Simulation summary

Compound & Symmetry & Case & experiment & Method & Atomic volume [Å³ per atom] \\
\hline
CoPt & P4/nmm & - & CoPt (P4/mmm): volume = 13.34 Å³/atom (diffraction) & DFT (PBEsol) & 13 \\
CoPt7 & No. 225 & - & - & optB86b-vdW & 15 \\
Sn3NiEu & No. 107 & +1.6% biaxial strain in the (001) plane & - & DFT (PBEsol) & 24 \\
Nb9Ti & No. 123 & - & - & SevenNet-l3i5 (machine-learned potential) & 18 \\
TaCaNO2 & No. 140 & - & - & r2SCAN meta-GGA & 12 \\
Hg2Cd2KSb3 & No. 166 & - & - & r2SCAN meta-GGA & 32 \\
PtRu7 & No. 42 & -2% uniaxial strain along [010] & - & GFN1-xTB (tight binding) & 14 \\
SrCsP & No. 129 & - & - & r2SCAN meta-GGA & 39 \\
Ca5O4Se & No. 12 & - & - & SevenNet-l3i5 (machine-learned potential) & 17 \\
rosiaite-type lead metaantimonate & - & -3% biaxial strain in the (0001) plane & unstrained PbSb2O6 (P-31m): volume = 14.49 Å³/atom (diffraction) & DFT (PBEsol) & 14 \\
ScInGe2O7 & No. 12 & - & - & DFT (PBEsol) & 13 \\
CdZn5GeO8 & No. 71 & - & - & r2SCAN meta-GGA & 11 \\
Mn2NpSi2 & No. 123 & - & - & DFT (PBEsol) & 15 \\
NbAlLu2O7 & No. 8 & - & - & MACE-MPA-0 (machine-learned potential) & 14 \\
Al8Au & No. 139 & - & - & EAM (force field) & 17 \\
W2CoPt9 & P4/mmm & - & - & EAM (force field) & 15 \\